First-principles data

## rubidium thallium bromide (Rb2TlBr3) (Immm)
r²SCAN results
mean atomic volume: 40.0 Å3/atom

## Pd5Au intermetallic (P4/mmm)
GGA-PBEsol results
mean atomic volume: 14.9 Å3/atom

## palladium silicide (Pd6Si) (P4/mmm), under an applied pressure of 6 GPa
HSE results
mean atomic volume: 14.6 Å3/atom

## Ba2LaAcO4I2 (Pm), ordered Amm2 structure with 53% unlike-atom pairs
HSE results
mean atomic volume: 26.8 Å3/atom

## indium gallium aluminum arsenide (InGaAlAs3) (P3m1)
r²SCAN results
mean atomic volume: 24.7 Å3/atom

## D019 Ni3Sn, under an applied pressure of 8 GPa
OFR2 results
mean atomic volume: 12.0 Å3/atom
lab value: Ni3Sn (P63/mmc) at ambient pressure: volume = 12.89 Å³/atom (diffraction)

## iridium palladium germanide (IrPd2Ge4) (P-1), -2% [001] uniaxial strain
GGA-PBEsol results
remark: doubtful: it relaxed to a cell whose proportions differ from the given one's by over 8%
mean atomic volume: 16.2 Å3/atom

## Mn13Co2 intermetallic (C2/m)
MEAM (force field) results
mean atomic volume: 12.2 Å3/atom

## Mo3CAs (Cmcm)
GGA-PBEsol results
mean atomic volume: 13.4 Å3/atom

## Ca2CoOsO6 (I4/m)
r²SCAN results
mean atomic volume: 11.3 Å3/atom

## akimotoite (magnesium metasilicate) (R-3)
HSE results
mean atomic volume: 8.7 Å3/atom
lab value: volume = 8.75 Å³/atom (diffraction)

## ScAl4N5 (Immm), -3.6% biaxial strain in the (001) plane
GGA-PBEsol results
mean atomic volume: 8.4 Å3/atom

## AgPtCu2 (P2/c), +1% biaxial strain in the (001) plane
EAM (force field) results
mean atomic volume: 13.9 Å3/atom

## InAl3As2P2 (P3m1)
GFN1-xTB (tight binding) results
mean atomic volume: 22.7 Å3/atom

## SrSiF (R-3m)
DFT-LDA results
mean atomic volume: 19.0 Å3/atom

## Ta2Se5 (Pmmn), -1% biaxial strain in the (001) plane
HSE06+D3 results
mean atomic volume: 32.8 Å3/atom